Task: estimate the SCAN result for ZrPtS4 (C2/m) (+1.6% uniaxial strain along [001]).
Answer: mean electron mass 0.40 electron masses

Q: What does PET-MAD-S 1.6 (machine-learned potential) give for GeNb2Si3Zr2 (Pm, monoclinic)?
A: The energy of formation is -0.76 eV per atom.

Task: estimate the LAK result for Pd3Ru2PtSi3 (Amm2) (+2% biaxial strain in the (001) plane).
Answer: calculated band gap 0.00 eV

Q: What does DFT (PBEsol) give for O4TiZr (Pmn2_1, orthorhombic)?
A: The lattice constant a is 3.892 Å, the lattice constant b is 6.234 Å, the lattice constant c is 9.265 Å, the density is 3.001 g/cm³, the mean distance to the nearest neighbour is 1.885 Å and the shortest distance from Ti to its first shell of neighbours is 1.796 Å.
When O4TiZr (orthorhombic, Pbcn) is measured, the density is 5.15 g/cm³ (theoretical density from unit cell).

Task: estimate the DFT (PBEsol) result for As2GaIn3N2 (P-4m2, tetragonal) (+2% biaxial strain in (100), no Poisson relaxation).
Answer: density of states within about 0.4 eV of the Fermi level 0.192 states/eV per atom, energy relative to the unstrained cell 8.423 meV/atom and mean in-plane stress, positive in tension 3.336 GPa

Task: estimate the DFT (PBEsol) result for Ba2O6SnZr (P4/mmm, tetragonal).
Answer: lowest optical phonon at the zone centre (negative if imaginary) 83.33 cm⁻¹

Task: estimate the PBE0 result for CsF6Sb (R-3, rhombohedral).
Answer: calculated band gap 7.91 eV

Q: What does DFT (PBE) give for Cs2SiS4 (C2/m)?
A: The energy of formation is -1.13 eV per atom.

Q: What does SevenNet-l3i5 (machine-learned potential) give for fluorite-type NiSi2?
A: The longitudinal speed of sound in a polycrystal is 6.120 km/s, the transverse speed of sound in a polycrystal is 1.900 km/s and the elastic Debye temperature is 271.5 K.

Q: What does revPBE give for Ca2O4Ru (Cmce, orthorhombic)?
A: The density of states within about 0.4 eV of the Fermi level is 0.385 states/eV per atom, the spin polarisation near the Fermi level is -10.49 % and the largest spin moment on one atom is 0.951 μB.
Measurements on Ca2O4Ru (S-Pbca (insulating)) find an ordered moment of 1.3 μB (for Ru, neutron powder diffraction).

Q: What does rev-vdW-DF2 give for a sheet of AsBrW (biaxially strained in plane by +0.5%)?
A: The energy relative to the unstrained cell is 0.543 meV/atom and the mean in-plane stress, positive in tension is 0.577 N/m.

Q: What does SevenNet-l3i5 (machine-learned potential) give for N2PbTi (P-6m2, hexagonal)?
A: The volume is 14.7 Å³ per atom.

Q: What does DFT (PBE) give for Ni9Ga3C (P4/mmm) (+0.75% biaxial strain in the (001) plane) (remark: doubtful: the average over energy may be far from the value at the Fermi level itself, and can even change the other way)?
A: The density of states within about 0.4 eV of the Fermi level is 0.693 states/eV per atom.

Task: estimate the hybrid DFT (HSE06) result for Al3InN4 (P3m1, trigonal) (pressure: 6 GPa).
Answer: calculated smallest direct gap 2.633 eV

Task: estimate the PBE+D3 result for AlGa5P6 (Cm, monoclinic).
Answer: calculated smallest direct gap 1.688 eV

Task: estimate the PET-OMAD-S (machine-learned potential) result for Mo5N6W (C2/m, monoclinic).
Answer: energy of formation -0.59 eV per atom